Computed values

P substituting for B in LaRh3B (space group Pm-3m) (1 in 8) was studied in RPBE (remark: doubtful: it includes the strain energy of another functional's geometry), where its energy of substitution equals -0.65 eV.
A film with its surfaces parallel to the (001) planes of silica (with a thickness of about 9 Å) was studied in DFT-r2SCAN, where its ionization potential (IP) equals 8.41 eV.
Within MACE-MPA-0 (machine-learned potential), a neutral S vacancy (next to 4 Hg) in monoclinic Hg2Zn3S2Te3 (space group Cm, monoclinic) (30-atom supercell, elemental reference states) is found to have a defect formation enthalpy ΔH_f of 0.68 eV.
The (001) face of monoclinic hafnium titanate (space group P2_1, monoclinic) (10.2 Å thick film) was studied in LDA+U (remark: doubtful: it includes the strain energy of another functional's geometry), where its surface energy per unit area equals 3.21 J/m2.
When CdS (F-43m) is measured, the volume is 24.81 Å³/atom (diffraction). Within DFT-PBE, rock-salt cadmium sulfide is found to have an atomic volume of 20.8 Å3/atom.
Within DFT-PBEsol, PbSnSSe (space group R3m) is found to have an atomic volume of 26.9 Å3/atom.
Within DFT-PBE, the (010) surface of SrPb (space group Cmcm) (6.2 Å film) is found to have a density of states N(E) averaged over approximately E_F ± 0.2 eV of 0.425 states/eV per atom.
The (100) face of orthorhombic Ga2AlP3 (space group Imm2, orthorhombic) (7.7 Å thick film) was studied in DFT-PBEsol, where its ionization potential (IP) equals 5.50 eV.
Within DFT-PBEsol, a film with its surfaces parallel to the (110) planes of manganese telluride (roughly 10 Å in thickness, outermost Mn sites occupied by Zn) is found to have a density of states N(E) averaged over approximately E_F ± 0.2 eV of 0.489 states/eV per atom, a spin polarization around the Fermi energy of -3.37 % and a maximum site-projected spin moment of 3.754 Bohr magnetons.
The (100) face of tetragonal LiLaVO4 (space group P4/nmm, tetragonal) (3.8 Å thick film) was studied in DFT-PBE, where its mean nearest-neighbour (NN) spacing equals 1.929 Å, its z_max − z_min of the slab's atomic positions equals 4.206 Å and its smallest interatomic separation equals 1.757 Å.
The (110) face of cubic CoAuCuIn (space group F-43m, cubic) (6.4 Å thick film) was studied in DFT (LDA), where its surface energy per unit area equals 1.44 J/m2.
Within optB88-vdW, the (110) face of tetragonal MnFePdNi (space group P4mm, tetragonal) (7.6 Å thick film) is found to have a net spin moment of 1.91 μ_B/atom.